DFT results

hexagonal ReWS4 (space group P-6m2, no. 187), external pressure of 1 GPa by r2SCAN+rVV10 → mean atomic volume 18 Å³ per atom
LaScAl2O6 (space group Imm2), +4.5% biaxial strain in the (010) plane by PET-OMat-S+D3(BJ) (machine-learned potential) → mean atomic volume 11 Å³ per atom
cubic HfSe2 (space group Fm-3m, no. 225) by PET-MAD-S 1.6 (machine-learned potential) (remark: doubtful: it includes the strain energy of another functional's geometry) → formation energy from the elements -1.1 eV atom⁻¹
fcc Ir (space group Fm-3m) by PW91 → C44 250.2 GPa, ν_H 0.241, longitudinal wave velocity of the polycrystalline aggregate 5.388 km s⁻¹, v_t (polycrystal) 3.146 km s⁻¹, Debye temperature from elastic constants 424.4 K [expt.: C44 = 256 GPa (single crystal, 300 K), Poisson's ratio = 0.26 (fcc, 298 K, annealed), longitudinal speed of sound = 5285 m/s, or 5.285 km/s (polycrystal, 293 K), transverse speed of sound = 3050 m/s (fcc), Debye temperature = 420 K (calorimetric, fit of specific heat)]
monoclinic InBAlAs3 (space group Cm, no. 8) by PBE+D3(BJ) → mean atomic volume 21 Å³ per atom
Ba2ScBiO6 (space group P4/mmm) by PBE → density 6.701 g cm⁻³, average nearest-neighbour interatomic distance 2.271 Å, a 4.265 Å, lattice parameter c 8.509 Å, average distance from the Bi site to its 6 nearest neighbors 2.119 Å
La3Si2N3O4 (space group Immm) by MACE-MPA-0 (machine-learned potential) → G_VRH 96.74 GPa, Hill Young's modulus E_H 243.8 GPa, ν_H 0.260, longitudinal wave velocity of the polycrystalline aggregate 6.712 km s⁻¹, v_t (polycrystal) 3.823 km s⁻¹, Debye temperature from elastic constants 551.0 K
SnPbSi6 (space group P-42m) by SevenNet-l3i5 (machine-learned potential) (remark: without LO-TO splitting) → highest Γ-point phonon frequency 430 cm⁻¹
HfWO4 (space group P4/mmm) by PBE → density of states N(E) averaged over approximately E_F ± 0.2 eV 0.702 states/eV per atom
rhombohedral Al2Zr5C3 (space group R-3m, no. 166), -3% equibiaxial strain in (0001) by SevenNet-l3i5 (machine-learned potential) → elastic strain energy 26.70 meV per atom, mean in-plane stress σ_∥ (positive = tensile) -9.095 GPa
monoclinic ThCN (space group C2/m, no. 12), -1% equibiaxial strain in (100) by r²SCAN → a 7.059 Å, b lattice parameter 3.932 Å, lattice parameter c 7.294 Å, density 8.503 g cm⁻³, average nearest-neighbour interatomic distance 1.991 Å, distance from carbon to the closest atom in its first coordination shell 1.252 Å
hexagonal GaTlCo4O7 (space group P63/mmc, no. 194) by PBE+U → maximum local spin moment 2.690 μB
tetragonal AuPt (space group P4/mmm, no. 123), +0.5% equibiaxial strain in (110) by revPBE → computed VBM–CBM gap 0.0 eV [expt.: unstrained Au0.5Pt0.5 (alloy): band gap = 0 eV (metallic, no gap)]
orthorhombic Sr2Si by PBE+D3(BJ) → computed minimum direct band gap 0.349 eV
hexagonal MnNbSi (space group P-62m, no. 189) by r2SCAN+rVV10 (remark: doubtful: it includes the strain energy of another functional's geometry) → formation energy from the elements -0.5 eV atom⁻¹
hexagonal Zr2N2S (space group P63/mmc, no. 194), shear strain of +0.75% between the [1-100] and [11-20] directions by r²SCAN (remark: without LO-TO splitting) → highest Γ-point phonon frequency 647 cm⁻¹